DFT results

Task: estimate the PBE+D3(BJ) result for a two-dimensional structure of Hf2ZrS4Te2 (space group C2/m, no. 12) (2L).
Answer: IP 5.39 eV

When the (110) surface of GaP (F-43m) is measured, the ionisation energy is 6.01 eV ((110) face).
Task: estimate the r²SCAN result for a (110)-oriented surface of gallium phosphide (GaP) (13.6 Å thick).
Answer: IP 5.54 eV

Task: estimate the LDA result for an ordered Sc0.5Al0.5N(110) slab (space group P4/mmm, no. 123) (15.0 Å thick).
Answer: IP 3.93 eV

Q: What does HSE06@PBE give for a sheet of BN (space group Fmm2) (3 layers)?
A: The IP is 6.52 eV.

Task: estimate the revPBE+D3(BJ) result for a sheet of In4Te2SeS (space group Pm) (1 layer).
Answer: IP 5.57 eV

Q: What does MS2 give for a (110)-oriented film of indium arsenide (InAs) (with a thickness of about 9 Å)?
A: The IP is 5.05 eV.

Q: What does PBE+D3(BJ) give for a two-dimensional structure of ordered WSe1.5S0.5 (space group Cm, no. 8) (2L) (remark: doubtful)?
A: The IP is 5.00 eV.

Q: What does PBE+rVV10L give for a two-dimensional structure of BiSb3Se2Te4 (space group Pm, no. 6) (2L)?
A: The IP is 4.86 eV.

When SrF2 (Fm-3m) is measured, the ionisation energy is 10.96 eV (printed as work function, Fermi energy plus half the gap).
Q: What does HSE06@PBE give for a cubic strontium fluoride(111) slab (6.8 Å thick)?
A: The IP is 9.46 eV.

Task: estimate the PBE0@PBE result for the (110) surface of zinc-blende SiGe (space group F-43m) (5.9 Å film, hydrogen-capped).
Answer: IP 5.38 eV

Q: What does PW91 give for a M'-yttrium tantalate(010) slab (10.8 Å thick)?
A: The IP is 7.39 eV.

Q: What does r2SCAN+rVV10 give for a two-dimensional structure of ordered Mg0.5Zn0.5I2 (space group P2/m, no. 10) (layer number N = 1)?
A: The IP is 6.56 eV.